Calculations on rhombohedral Cr2(SO4)3 [R-3, No. 148] with PBE0 yield an average volume per atom of 12.6 Å³/atom. In the lab, it shows a volume of 12.30 Å³/atom (diffraction).
With BEEF-vdW, we obtain for rhombohedral CrBr3 an average volume per atom of 29.9 Å³/atom. As measured, it has a volume of 25.74 Å³/atom (diffraction).